Formula & Symmetry & System & Method & Remark & Result & measured \\
\hline
Sc5Au3 & P4/mmm & - & PBEsol & without LO-TO splitting & highest zone-center phonon frequency 231 cm-1 & - \\
Bi$_2$SbS$_2$ & No. 12 & - & LAK & - & formation energy -0.27 eV/atom & - \\
TiCoPtZn & No. 119 & - & PBEsol+SOC & - & density of states within about 0.4 eV of the Fermi level 0.568 states/eV per atom; largest spin moment on one atom 1.105 μB; largest orbital moment on one atom, in size 0.026 μB & - \\
SrAu$_2$Zn$_2$ & No. 129 & fixed SrAu$_2$Al$_2$ cell & r²SCAN & - & bulk modulus 74 GPa & - \\
Hf2N & I41/amd & +2.4% uniaxial strain along [110] & PET-OMat-S (machine-learned potential) & - & volume 15.9 Å³/atom & - \\
tetragonal PbRaLi2Se4 & I-42m & - & sX-LDA & - & theoretical band gap 1.30 eV & - \\
TiCl2 & Fmm2 & +1% biaxial strain in the (010) plane, other dimensions held & r2SCAN+rVV10 & - & energy relative to the unstrained cell 1.784 meV/atom; mean in-plane stress, positive in tension 1.725 GPa & - \\
Cs$_2$SbF$_6$ & No. 225 & - & PBEsol & - & volume 21.6 Å³/atom & - \\
IrCo$_6$Pt & No. 187 & - & PBEsol+DMFT & - & largest lasting moment of a d shell in the paramagnet 0.736 μB; largest instantaneous moment of a d shell 1.619 μB; mass enhancement of the quasiparticles 1.970 & - \\
RuFeP4 & P2/m & +2% biaxial strain in the (001) plane & HSE06 & - & volume 13.8 Å³/atom & - \\
SiO$_2$ & No. 227 & - & SevenNet-0 (machine-learned potential) & - & volume 17.3 Å³/atom & volume 15.04 Å³/atom (diffraction) \\
NiAs-type MgTe & No. 194 & - & HSE06 & - & theoretical smallest direct gap 2.711 eV & MgTe (zincblende, F-43m): band gap 3.4 eV (direct, low temperature) \\